{"compound": "Mn2Cu3Ga", "space_group": "P63/mmc", "method": "PBE", "magnetic moment per atom [μB per atom]": 0.00}
{"compound": "Mn2P2S3Te3", "system": "2D sheet, +4% in-plane biaxial strain", "method": "PBE", "magnetic moment per atom [μB per atom]": 0.85}
{"compound": "CaAlVO5", "space_group": "P3121", "method": "PBE+U", "magnetic moment per atom [μB per atom]": 0.00}
{"compound": "Ru3Co2Cu", "space_group": "Pm", "system": "-1% [010] uniaxial strain", "method": "PBE", "magnetic moment per atom [μB per atom]": 0.46}
{"compound": "Fe3Co2Ni", "space_group": "P4/mmm", "method": "PBEsol", "magnetic moment per atom [μB per atom]": 2.05}
{"compound": "EuRh6GeSi3", "space_group": "P-6m2", "method": "PBE+U", "magnetic moment per atom [μB per atom]": 0.63}
{"compound": "L10 NiFe", "system": "P = 10 GPa", "measured": "NiFe (alloy, Fm-3m) at ambient pressure: saturation moment per atom 1.64 μB (magnetic induction)", "method": "PBE", "magnetic moment per atom [μB per atom]": 1.58}
{"compound": "Fe3ZnC", "space_group": "Pm-3m", "system": "-0.8% biaxial strain in the (001) plane", "method": "LDA", "magnetic moment per atom [μB per atom]": 0.82}